Compound  Space group  Case  experimental value  Method  Remark  Result
CrMn$_2$As$_3$  Pm, monoclinic  -  -  DFT (PBE)  -  formation energy -0.23 eV atom⁻¹
rutile-type zirconium oxide  -  (001) biaxial strain, ε = +1.2%  unstrained ZrO2 (monoclinic, P21/c): highest zone-centre phonon 753 cm⁻¹ (powder, Raman spectroscopy)  DFT (PBE)  without LO-TO splitting  highest-frequency Γ mode without LO–TO splitting 732 cm⁻¹